Computed values

With PBEsol, we obtain for an isolated sheet of AuBr (uniaxial strain ε<sub>yy</sub> = +1.5%, y in-plane and ⊥ shortest lattice vector) an E(ε) − E(0) of 0.229 meV atom⁻¹ and a uniaxial membrane stress (negative in compression) of 0.124 N/m.
With LDA (VWN), we obtain for TiCoCu2 (space group P4mm) a density of states at the Fermi energy of 0.472 states/eV per atom.
Calculations on Cd3Zn3S5Se (space group Cm) (+0.5% biaxial strain in the (001) plane) with PET-OMAD-S (machine-learned potential) yield an E(ε) − E(0) of 0.377 meV atom⁻¹ and a mean biaxial stress (tension positive) of 0.520 GPa.
Calculations on a sheet of InI (+1.6% biaxial strain in its plane) with PBE yield an electron affinity (EA) of 2.72 eV.
Calculations on monoclinic ordered Mg<sub>0.75</sub>Cd<sub>0.25</sub>F<sub>2</sub> (space group #12) (using the Mg<sub>3</sub>ZnF<sub>8</sub> cell parameters) with WC yield a calculated electronic band gap of 5.30 eV.
With LDA, we obtain for an isolated sheet of Cu<sub>2</sub>MoS<sub>4</sub> an electron affinity (EA) of 4.67 eV.
Calculations on hexagonal CaCd<sub>5</sub>O<sub>6</sub> (space group #189) with MACE-MPA-0 (machine-learned potential) yield a ΔH<sub>f</sub> of -1.47 eV atom⁻¹.
Measurements on GaN (P63mc) find a volume of 11.52 Å³/atom (diffraction). With PBE, we obtain for wurtzite GaN a volume per atom of 11.7 Å³ per atom.
With PBEsol, we obtain for Y2Mn2Se7 (space group Fd-3m) (remark: not the ground state) a volume per atom of 22.6 Å³ per atom.
With BLYP, we obtain for Ru2FeBi (space group Fm-3m) a volume per atom of 17.1 Å³ per atom.
Calculations on γ-Y<sub>2</sub>Si<sub>2</sub>O<sub>7</sub> (space group #14) with PBE yield a transverse wave speed c<sub>T</sub> in a polycrystalline solid of 3.978 km s⁻¹ and a Debye characteristic temperature from elastic data of 559.5 K.
With WC, we obtain for hexagonal LaH<sub>2</sub>F (space group #191) a volume per atom of 17.1 Å³ per atom.
With rev-vdW-DF2, we obtain for HfWO5 (space group Pmc21) a ΔH<sub>f</sub> of -2.62 eV atom⁻¹.
When unstrained TlBr (Pm-3m) is measured, the smallest direct gap is 3.05 eV (optical). Calculations on rock-salt TlBr (space group #225) (+2.4% [001] uniaxial strain) with HSE06@PBE yield a calculated direct gap E<sub>g</sub>,dir of 2.574 eV.
With r²SCAN, we obtain for HfVN2 (space group Pmmn) a bulk modulus B<sub>0</sub> of 292 GPa.
Calculations on SrAl2ZrO6 (space group Imm2) (at 3 GPa) with PBE yield an average electron effective mass of 1.22 m_0.